Simulation summary

MnGe (manganese monogermanide) in P2_13, cubic, ε_[001] = +3%, uniaxial / PBEsol / net spin moment: 1.0 μ_B/atom; vs experiment: unstrained MnGe (cubic B20 (FeSi type), P213): saturation moment per atom 1 μB (ceramic, high-field magnetisation)
Ni3In in P63/mmc, -2.4% uniaxial strain along [0001], other dimensions held / HSEsol / net spin moment: 0.4 μ_B/atom
MnSeTe in P3m1, trigonal / PBEsol / net spin moment: 1.0 μ_B/atom
Na2CoF2Cl2 in C2/m, monoclinic, up-up-down-down spin configuration / HSE06 / net spin moment: 0.0 μ_B/atom
NiO (nickel oxide) in R-3m, rhombohedral, ε_[1-100] = -0.75%, uniaxial / HSE06 / net spin moment: 0.0 μ_B/atom
Hf2ZrCo3 in P4/mmm, tetragonal / HSE06 (remark: doubtful) / net spin moment: 0.5 μ_B/atom
GdRu2GeSi in I4mm, tetragonal / PBEsol+SOC / net spin moment: 1.4 μ_B/atom
CoPdFe6Pt2Ni6 in Cm / HSE06 / net spin moment: 1.7 μ_B/atom
Sm2CN2O2 in P-3m1, trigonal / r2SCAN / net spin moment: 1.4 μ_B/atom
LaIrSbO6 in P312, trigonal, (0001)-plane biaxial strain: -4.5%, cell clamped out of plane / PBEsol / net spin moment: 0.1 μ_B/atom
MnFeSn in Pnma, orthorhombic, -3.6% (001) biaxial strain / HSE06 / net spin moment: 2.1 μ_B/atom
Co4Pd5 in I4/mmm, tetragonal / PBEsol / net spin moment: 1.0 μ_B/atom
VH4 in C2/c, monoclinic, in the SnH4 lattice / PBEsol+SOC / net spin moment: 0.2 μ_B/atom
NiPt2Cu3 in Pmmm / PBEsol / net spin moment: 0.2 μ_B/atom
PbNi2Cl6 in P-31m, trigonal / TASK / net spin moment: 0.4 μ_B/atom
TiMnO3 in R3c, rhombohedral, -1.6% (0001) biaxial strain / LDA / net spin moment: 0.0 μ_B/atom
MnCo3 in P6_3/mmc, hexagonal / PBEsol (remark: doubtful: it relaxed to a cell whose proportions differ from the given one's by over 8%) / net spin moment: 0.0 μ_B/atom; vs experiment: Co0.75Mn0.25 (alloy, Fm-3m): saturation moment per atom 0.5 μB (magnetisation)
rhombohedral Cr2Se3 in R-3, -3% biaxial strain in the (0001) plane, other dimensions held / optB86b-vdW / net spin moment: 1.2 μ_B/atom
RePtS3Se in P3m1, trigonal, in the TaPtS3Se lattice / HSE06 / net spin moment: 0.2 μ_B/atom
RbCr5S8 in C2/m, monoclinic, +1% (001) biaxial strain / HSE06 / net spin moment: 1.1 μ_B/atom
Mn3Si (trimanganese silicide) in Fm-3m, cubic, (001)-plane biaxial strain: +1%, cell clamped out of plane / MS-PBEl / net spin moment: 0.8 μ_B/atom
FeCo2Ga in Fm-3m, cubic, at 3 GPa / PBEsol+SOC / net spin moment: 1.2 μ_B/atom; vs experiment: FeCo2Ga (Fm-3m) at ambient pressure: saturation moment per atom 1.3 μB (low temperature compared to Tc, SQUID magnetometry)
LiY2RuO6 in C2/m, at 20 GPa / HLE17 / net spin moment: 0.3 μ_B/atom
Fe7Sn7F34 in C2/m, on the lattice of Fe7Pb7F34 / LDA / net spin moment: 0.7 μ_B/atom
FePd2Ni5 in I4/mmm, at 1.5 GPa / PBEsol / net spin moment: 0.8 μ_B/atom
Ni6FeIr in P-3m1, trigonal / PBEsol / net spin moment: 0.9 μ_B/atom
CuNi in Pmma, orthorhombic, in the CuPt lattice / r2SCAN+SOC / net spin moment: 0.3 μ_B/atom
Ti2FeIr2PdTl2 in P-4m2, tetragonal, in the Ti2FeIr2PdAl2 lattice / TM / net spin moment: 0.1 μ_B/atom
Ti2CoMg in F-43m, cubic / BEEF-vdW (remark: doubtful) / net spin moment: 0.3 μ_B/atom
Co3Cu3Sn2 in Pmmm, orthorhombic, ε_[010] = +2%, uniaxial / vdW-DF-cx / net spin moment: 0.2 μ_B/atom
FeGa in Pm-3m, cubic, in the AgGa lattice / LDA / net spin moment: 1.2 μ_B/atom
CoAl6 in R-3m, rhombohedral / r2SCAN / net spin moment: 0.1 μ_B/atom